NiPb2 (Pnnm, no. 58), in the NiSb2 lattice | AM05 | average DOS within approximately ±0.2 eV of the Fermi level: 0.541 states/eV per atom
Pb4C3Ge (P3m1, no. 156) | rev-vdW-DF2 | average DOS within approximately ±0.2 eV of the Fermi level: 0.319 states/eV per atom
SnMoS4 (P-3m1, no. 164) | r²SCAN+rVV10 | average DOS within approximately ±0.2 eV of the Fermi level: 0.231 states/eV per atom
MgPbO2I2 (Pmm2, no. 25) | LDA | average DOS within approximately ±0.2 eV of the Fermi level: 0.474 states/eV per atom
ordered NbS1.5Se0.5, sheet, biaxial in-plane strain ε = +1.2% | GFN1-xTB (tight binding) | average DOS within approximately ±0.2 eV of the Fermi level: 1.372 states/eV per atom | ΔE vs. the undeformed cell: 2.418 meV atom⁻¹ | mean in-plane stress (σ_xx + σ_yy)/2 (negative in compression): 0.920 N/m
Ac2ZnSn (Fm-3m, no. 225), -1% biaxial strain parallel to (001) | PBEsol | average DOS within approximately ±0.2 eV of the Fermi level: 0.879 states/eV per atom | mean Fermi speed: 3.635 10⁵ m/s | ΔE vs. the undeformed cell: 0.824 meV atom⁻¹ | average of the two in-plane principal stresses (tension taken as positive): -0.395 GPa
TiZrPTe2, sheet, +4.8% in-plane uniaxial strain perpendicular to the shortest lattice vector, other dimensions fixed | rSCAN | average DOS within approximately ±0.2 eV of the Fermi level: 0.384 states/eV per atom
V2SSeTe2 (P3m1) | PBE+D3(BJ) | average DOS within approximately ±0.2 eV of the Fermi level: 0.716 states/eV per atom | spin polarization near the Fermi level: -35.15 % | maximum spin magnetic moment on a single atom: 0.843 μ_B
Co4N (P-43m, no. 215) | PBEsol | average DOS within approximately ±0.2 eV of the Fermi level: 1.193 states/eV per atom | spin polarization near the Fermi level: -31.65 % | maximum spin magnetic moment on a single atom: 1.063 μ_B [measured: Co4N (Pm-3m): ordered moment = 1.75 μB (film, for Co, 17 K, polarised neutron reflectivity at 0.5 T)]
ordered Mo0.5W0.5N (P-3m1, no. 164), uniaxially strained by -1.2% along [0001] | PW91 | average DOS within approximately ±0.2 eV of the Fermi level: 0.440 states/eV per atom | mean Fermi speed: 7.246 10⁵ m/s
L12 Cu3Al | WC | average DOS within approximately ±0.2 eV of the Fermi level: 0.306 states/eV per atom | mean Fermi speed: 10.66 10⁵ m/s
LiTaF3 (P63/mmc), -0.8% uniaxial strain along [1-100] | r2SCAN | average DOS within approximately ±0.2 eV of the Fermi level: 0.967 states/eV per atom | ΔE vs. the undeformed cell: -0.003 meV atom⁻¹ | longitudinal stress in uniaxial tension (+) or compression (−): 0.010 GPa
W3Mo3PtAg (Pmmm) | LDA (VWN) | average DOS within approximately ±0.2 eV of the Fermi level: 0.687 states/eV per atom
epsilon-Ti2N (P42/mnm) | PBEsol | average DOS within approximately ±0.2 eV of the Fermi level: 0.477 states/eV per atom
ordered Si0.5Sn0.5 (Fm-3m, no. 225) | r2SCAN | average DOS within approximately ±0.2 eV of the Fermi level: 0.512 states/eV per atom | mean Fermi speed: 12.93 10⁵ m/s | structural energy difference relative to the C222 form: 4.50 meV atom⁻¹
ordered W0.8Mo0.2N (P-6m2, no. 187), under uniaxial strain of +1% in the [0001] direction, other dimensions fixed | r2SCAN | average DOS within approximately ±0.2 eV of the Fermi level: 0.520 states/eV per atom | ΔE vs. the undeformed cell: 2.096 meV atom⁻¹ | longitudinal stress in uniaxial tension (+) or compression (−): 7.147 GPa
PtCu4Al2 (R3m), -0.8% uniaxial strain along [0001] | PBEsol | average DOS within approximately ±0.2 eV of the Fermi level: 0.331 states/eV per atom | ΔE vs. the undeformed cell: 0.506 meV atom⁻¹ | longitudinal stress in uniaxial tension (+) or compression (−): -1.465 GPa
ScTaIn2As2 (F222, no. 22) | r2SCAN | average DOS within approximately ±0.2 eV of the Fermi level: 0.433 states/eV per atom
TaSbSe5 (I4mm, no. 107) | optB86b-vdW | average DOS within approximately ±0.2 eV of the Fermi level: 0.434 states/eV per atom
ZrTa2Si6 (C222, no. 21), -0.8% biaxial strain parallel to (010) | LAK | average DOS within approximately ±0.2 eV of the Fermi level: 0.200 states/eV per atom
TaSiC2 (R3m) | PW91 | average DOS within approximately ±0.2 eV of the Fermi level: 0.389 states/eV per atom | mean Fermi speed: 3.670 10⁵ m/s
SnZr2Te6 (P-3m1, no. 164), in the SnPt2Te6 lattice | r²SCAN+rVV10 | average DOS within approximately ±0.2 eV of the Fermi level: 0.304 states/eV per atom
Co2NiSi6 (P-3m1, no. 164), (0001) in-plane biaxial strain of -1.5%, no out-of-plane cell relaxation | r²SCAN+rVV10 | average DOS within approximately ±0.2 eV of the Fermi level: 0.198 states/eV per atom
IrPtSi2 (Pmc21, no. 26) | PW91 | average DOS within approximately ±0.2 eV of the Fermi level: 0.148 states/eV per atom